When adsorbed C$_2$H$_4$ on the Si$_{0.5}$Ge$_{0.5}$(100)-2×1 surface with singly H-terminated dimers (one H per dimer atom) (coverage 0.82 per nm², reacted: C2H5 (with H from the surface, on Si)) is calculated with rev-vdW-DF2//r2SCAN+rVV10 (remark: not checked against measurements; one random arrangement of the alloy; other products may be lower), the adsorption energy of the reacted state relative to the gas-phase molecule (negative if exothermic) is -1.51 eV.
We ran PBEsol (partly with r2SCAN force constants) + T-matrix and Boltzmann transport on interstitial Ni in cubic BAs (uncharged defects, concentration 1×10^20 cm^-3) (remark: the same calculation in r2SCAN missed its lab check) and found that its phonon thermal conductivity k$_{ph}$ at 300 K for a Casimir length of 20 nm is 20.8 W/(m·K), its phonon thermal conductivity k$_{ph}$ at 300 K for a Casimir length of 100 nm is 64.4 W/(m·K) and its phonon thermal conductivity k$_{ph}$ at 300 K for a Casimir length of 1000 nm is 139 W/(m·K).
We ran RPBE on rescaled rev-vdW-DF2 geometries on B in place of one Nb atom 3.3 Å below the Si-terminated NbSi2(10-12) surface (B relaxes off the site) (remark: the same calculation in rev-vdW-DF2 missed its lab check on pure metals; metastable, as the impurity lies lower away from the site) and found that its energy change on replacing one niobium atom with boron drawn from gaseous BH$_3$ less 3/2 H$_2$, the removed atom going to solid niobium is 3.06 eV.
We ran harmonic transition-state theory on optB88-vdW//rev-vdW-DF2 on the reaction CH3N(C)CH2* → CH3N(C)CH* + H* on Ru(0001) (remark: the same calculation in rev-vdW-DF2 missed its lab check on barriers) and found that its lg(k$_{fwd}$/s⁻¹) at 200 °C is 7.0, its lg(k$_{fwd}$/s⁻¹) at 300 °C is 8.1, its lg(k$_{fwd}$/s⁻¹) at 400 °C is 8.9 and its log10(k$_{rev}$/s⁻¹) at 300 °C, per site at unit coverages is 7.4.
We ran GGA-PBEsol on Heusler AlZrCu$_2$ (space group Fm$\bar{3}$m) and found that its a-axis length is 6.172 Å. In experiments on AlZrCu2 (Fm-3m), a = 6.216 Å.
We ran r2SCAN-D4//ωB97X-D3(BJ) on the gas-phase dissociative electron attachment e⁻ + Ru(EtCp)Et(CO)2 → Ru(EtCp)Et(CO)⁻ (rearranged) + CO (remark: not checked against measurements) and found that its thermodynamic threshold energy at 0 K is 1.00 eV.
We ran HSE06 on r2SCAN geometries on an O vacancy holding one H (charge 0; as H on metal; the missing O was bonded to 3 In and 1 Ga; nearest metals In at 1.8 Å, In at 2.4 Å, Ga at 2.5 Å, In at 3.5 Å and In at 3.6 Å) in a-InGaZnO (In:Ga:Zn = 2:1:1) (remark: not checked against measurements; a learned potential made the glass; this form is never the stable one in HSE06) and found that its rms width of the whole ESR spectrum from In, Ga and H hyperfine coupling is 45.0 mT, its overall ESR hyperfine broadening from In, Ga and H nuclei (standard deviation σ, single dominant nucleus excluded) is 14.9 mT and its spin delocalization (participation ratio, fraction of the ~170-atom cell) is 0.037.
When gaseous BI (name: boron monoiodide) is calculated with r2SCAN-D4//ωB97X-D3(BJ) (remark: not checked against measurements), the electron affinity (vertical) is 0.57 eV, the adiabatic electron affinity EA_ad is 0.80 eV and the vertical detachment energy of the anion is 1.00 eV.
We ran transition-state theory on ωB97M-V//r2SCAN+rVV10 on the reaction O-H* + MoOF4 → O-MoOF3* + HF at a full inhibitor layer of (dimethylamino)trimethylsilane (bound by SiMe3(NMe2) + H* → SiC3H9* + C2H7N; 2.8 per nm²), less one molecule per cell, on non-crystalline SiO$_2$ with 4.1 surface OH groups per square nanometer (surface cell area 1.45 nm², p = 10 Pa) (remark: not checked against measurements; one patch of a glass that a learned potential made; the slab has a lower form; with estimated vibrations) and found that its base-10 logarithm of the per-site net rate in s⁻¹ at 250 °C, assuming no competing reactions is -2.4, its base-10 logarithm of the per-site net rate in s⁻¹ at 400 °C, assuming no competing reactions is -1.8 and its base-10 logarithm of the per-site net rate in s⁻¹ at 550 °C, assuming no competing reactions is -1.5.
We ran transition-state theory with Eckart tunneling on CCSD(T)//ωB97X-D3(BJ) on the gas-phase reaction Al(CH3)3 + cyclo[NHSiH2NHSiH2] → Al(NHSiH2NHSiH2CH3)(CH3)2 (second reactant: a molecular model of a silazane ring of two Si; surface modeled: silicon nitride) (remark: not checked against measurements; a structure keeps a stray imaginary mode; overstated, as the saddle lies below the reactants) and found that its log10 of the bimolecular rate constant in cm³/(molecule·s) at 100 °C (high-pressure limit) is -12.7, its log10 of the bimolecular rate constant in cm³/(molecule·s) at 200 °C (high-pressure limit) is -13.3, its log10 of the bimolecular rate constant in cm³/(molecule·s) at 300 °C (high-pressure limit) is -13.6 and its log10 of the bimolecular rate constant in cm³/(molecule·s) at 400 °C (high-pressure limit) is -13.8.
When an In atom (bonded to 6 O; 2.60 Å from the defect) at an O vacancy holding two H (charge +2; as one H on metal and a hydroxyl; the missing O was bonded to 2 Ga and 2 Zn; nearest metals Ga at 1.8 Å, Ga at 1.9 Å, Zn at 2.6 Å, Zn at 3.4 Å and Zn at 3.6 Å) in reduced-density amorphous InGaZnO$_4$ (ρ = 5.24 g cm⁻³) is calculated with HSE06 on r2SCAN geometries (remark: such values missed their lab check, which had only other elements; a learned potential made the glass; includes a lasting rearrangement of the glass), the ¹¹⁵In quadrupolar coupling constant C_Q is -179 MHz.
When Br⁻ formation via the gas-phase ion-pair process SBr + e → Br⁻ + S⁺ + e is calculated with B2GP-PLYP-D3(BJ)//ωB97X-D3(BJ) (remark: not checked against measurements), the thermodynamic threshold energy at 0 K is 9.43 eV.
When a freestanding (001)-oriented tetragonal HfO$_2$ (P42/nmc) thin film with a thickness of 6 cation layers (Miller indices referred to a 3.6 × 3.6 × 5.2 Å cell, 2 H$_2$O adsorbed per 25 Å² surface cell on each side) is calculated with r2SCAN on r2SCAN+rVV10 geometries (remark: not checked against measurements; the film left that phase as it relaxed, and what it became depends on the search; sensitive to the arrangement of H), the absolute value of the vacuum-level discontinuity across the film is 0.82 eV.
When Pt_3 on monolayer h-BN (most favorable adsorption geometry found, cluster unreacted with the surface) is calculated with r2SCAN+rVV10 (remark: this method missed its lab check), the energy per atom to break the cluster up completely into isolated adatoms on the surface is 1.44 eV, the reaction energy for cluster(N) → cluster(N−1) + isolated adatom, all adsorbed is 2.70 eV, the ΔE per atom relative to bulk metal is 2.97 eV and the binding energy per atom relative to free atoms (positive = bound) is 3.14 eV.
When Sn_2 cluster on hydroxylated α-Al$_2$O$_3$(0001) with 15.3 bridging OH groups per nm² (most favorable adsorption geometry found, cluster unreacted with the surface) is calculated with rev-vdW-DF2 (remark: the same calculation in r2SCAN+rVV10 missed its lab check; the program warned about an electronic state), the binding energy per atom relative to free atoms (positive = bound) is 2.08 eV.
We ran optB88-vdW on rev-vdW-DF2 geometries on an ordered monolayer of the alcohol C18H38O (R-OH → RO* + ½ H2, R = octadecyl) on clean Cu(111) (coverage 4.55 molecules nm⁻², 1 per surface cell) (remark: not checked against measurements) and found that its grafting energy per molecule from the vapour onto the ungrafted surface (favourable when negative) is -2.35 eV.
When an O atom (neighbours Ga at 1.84 Å (which has 4 O), In at 2.13 Å (6 O), In at 2.27 Å (6 O); 3.88 Å from the defect) at an O vacancy holding one H (charge +1; as H on metal; the missing O was bonded to 1 In, 1 Ga and 1 Zn; nearest metals Ga at 1.8 Å, Zn at 2.0 Å, In at 2.5 Å, Zn at 3.3 Å and In at 3.8 Å) in amorphous In-Ga-Zn oxide (In:Ga:Zn = 5:1:6) is calculated with LAK on r2SCAN geometries (remark: such values missed their lab check; a learned potential made the glass), the electric quadrupole coupling constant C_Q of the O-17 nucleus is 4.22 MHz and the quadrupolar asymmetry parameter η$_Q$ is 0.55.
When an isolated system of one neutral iron atom and one neutral platinum atom (lowest-energy state found, classical scattering from the repulsive branch, Fe incident on Pt at rest, as a function of laboratory energy) is calculated with scalar-relativistic r2SCAN (remark: not checked against measurements), the nuclear stopping cross section at 129 eV is 184 eV Å², the nuclear stopping cross section at 386 eV is 362 eV Å², the nuclear stopping cross section at 1286 eV is 703 eV Å² and the nuclear stopping cross section at 3859 eV is 1180 eV Å².
We ran HSE06+D3(BJ) on a Se vacancy with added H near the interface of amorphous HfO2 on monolayer WSe2 (distance to interface 1 = 1.6 Å, in 1L-WSe$_2$) (remark: one site in one model) and found that its net spin magnetic moment in charge state -2 is 1 μB, its nearest-neighbour distance of the H atom (H–W), q = -2 is 1.826 Å, its IAO charge on the hydrogen atom (q = -2) is -0.18 e and its largest Hirshfeld atomic magnetic moment, on W, in charge state -2 is 0.58 μB.
When Al$_2$CuIr (space group Cmme) (relaxed using the r2SCAN functional, a the shortest axis and b the longest) is calculated with r2SCAN + SOC, the mean Fermi velocity v$_F$ is 5.67 ×10⁵ m/s.
We ran LAK on r2SCAN geometries on an In atom (bonded to 6 O at 2.13 to 2.49 Å) in a-InGaZnO (In:Ga:Zn = 3:1:2) (quenched sample no. 3, free of defects) (remark: such values missed their lab check, which had only other elements; a learned potential made the glass) and found that its ¹¹⁵In quadrupolar coupling constant C_Q is 200 MHz.
We ran GGA-PBEsol on wurtzite GaN doped with 8.33% B on the cation sites ((0001) film, ε$_{xx}$ = ε$_{yy}$ = -2%, single SQS cell (Ga$_{44}$B$_4$N$_{48}$)) (remark: not checked against measurements) and found that its thickness coupling coefficient kt² is 0.2 %.
When the H$_2$O adsorbate on a (111) diamond face whose top carbon atoms each carry one hydrogen atom (1.14 intact molecules per nm²) is calculated with r2SCAN+rVV10, the net atoms-in-molecules (Bader) charge on the adsorbate is -0.02 e and the vacuum level shift upon adsorption is -0.02 eV.
When one He atom in amorphous-phase Al$_2$SiO$_5$ (at rest in the lowest-energy site of one cell, centered 2.62 Å from the nearest atom of the pristine glass, shortest contact He–O 2.64 Å) is calculated with r2SCAN+rVV10 (remark: a learned potential made the glass), the highest harmonic frequency from the guest-only partial Hessian is 240 1/cm, the harmonic wavenumber ν̃ of the 2nd highest guest mode in a rigid glass matrix is 190 1/cm and the 3rd highest harmonic frequency of the guest (host atoms fixed) is 110 1/cm.
We ran r2SCAN+rVV10 on rescaled rev-vdW-DF2 geometries on Ga in place of one Ru atom 4.2 Å below the Ru/Si-terminated CsCl-type RuSi(110) surface (remark: the same calculation in rev-vdW-DF2 missed its lab check on pure metals) and found that its energy change on replacing one ruthenium atom with gallium drawn from gaseous GaH$_3$ less 3/2 H$_2$, the removed atom going to solid ruthenium is 2.02 eV.
We ran harmonic transition-state theory on optB88-vdW//rev-vdW-DF2 on *AlHCl → *AlH + *Cl over Rh(111) (remark: the same calculation in rev-vdW-DF2 missed its lab check on barriers; a bond is so stretched that an adsorbate may be little more than its pieces; the barrier may be far too high, as the path may not begin at the reactant's lowest pose) and found that its lg(k$_{fwd}$/s⁻¹) at 200 °C is 2.4, its lg(k$_{fwd}$/s⁻¹) at 300 °C is 4.1 and its lg(k$_{fwd}$/s⁻¹) at 400 °C is 5.3.
We ran ωB97M-V//ωB97X-D3(BJ) on gaseous Si(vinyl)Cl (name: chloro(vinyl)silicon) and found that its contribution of silicon 3p atomic orbitals to the molecular orbital that loses an electron on vertical ionization is 36 %, its contribution of silicon 3s atomic orbitals to the molecular orbital that loses an electron on vertical ionization is 26 %, its contribution of chlorine 3p atomic orbitals to the molecular orbital that loses an electron on vertical ionization is 15 %, its contribution of carbon 2p atomic orbitals to the molecular orbital that loses an electron on vertical ionization is 12 %, its contribution of hydrogen 1s atomic orbitals to the molecular orbital that loses an electron on vertical ionization is 4 % and its RMS radius of the orbital vacated by vertical ionization is 1.8 Å.
When the initial uptake of HfI4 with no inhibitor on bare Cu(111) versus β-Si3N4(0001) with 6.0 OH and 6.0 NH per nm² (precursor at 10 Pa) is calculated with transition-state theory on optB88-vdW//r2SCAN+rVV10 (no better than guessing on published processes) (remark: r2SCAN+rVV10 missed its lab check on sticking probabilities; first steps on ideal surfaces, not a film's selectivity; the limits are for a further step that takes 1 s or no time; the slab has a lower form; this approach missed its lab check on selectivity; uptake on Cu(111) may be too high; uptake on hydroxylated Si3N4 may be too low), the lower bound of log10 of the Cu(111)-to-hydroxylated-Si$_3$N$_4$ uptake-rate ratio at 150 °C is 0.0 and the upper limit of log10 of the uptake rate on Cu(111) over that on hydroxylated Si$_3$N$_4$ at 150 °C is 4.2.
We ran r2SCAN meta-GGA on CrB-type AlHf (space group Cmcm) (remark: not checked against measurements) and found that its open-sheet share of the Fermi surface area is 74 % and its closed hole pockets, proportion of FS area is 26 %.
When the gas-phase reaction SiH2I2 → SiHI2 + H is calculated with ωB97M(2)//PBE0-D3(BJ), the BDE at 298 K is 365.7 kJ mol⁻¹.
We ran ωB97M-V//ωB97X-D3(BJ) on the ionizing electron–molecule collision e + La(OH) → OH + La⁺ + 2e in the gas phase (remark: not checked against measurements; an atom's spin-orbit lowering may be too small) and found that its thermodynamic threshold energy at 0 K is 10.89 eV.
When a B-for-C substitution in 4H-SiC (4H polytype, charge 0, spin 1/2, on the quasi-cubic site of C, about C1 symmetry, nucleus: Si with 3 C at 1.87 to 1.91 Å and 1 B at 1.97 Å, 1.97 Å from the atom with the most spin) is calculated with HSE06 hybrid DFT, the atomic spin population (Voronoi partitioning) is 0.071 electrons, the s-projected spin magnetization within the atom's PAW sphere is 0.002 electrons, the p-orbital spin population in the atom's PAW sphere is 0.041 electrons and the d-orbital spin population in the atom's PAW sphere is 0.012 electrons.